Simulation summary

Measurements on GeSe (Pnma) find an electron affinity of 4.27 eV (ionisation energy less the band gap). A 2D slab of orthorhombic GeSe (3-layer slab) was studied in rev-vdW-DF2, where its electron affinity χ equals 3.8 eV. A tin-for-antimony substitution in tetragonal Al<sub>2</sub>PSb (P-4m2) (substituted fraction x = 1/8) was studied in PBEsol (remark: doubtful: it includes the strain energy of another functional's geometry), where its substitution energy E<sub>sub</sub> equals 1.2 eV.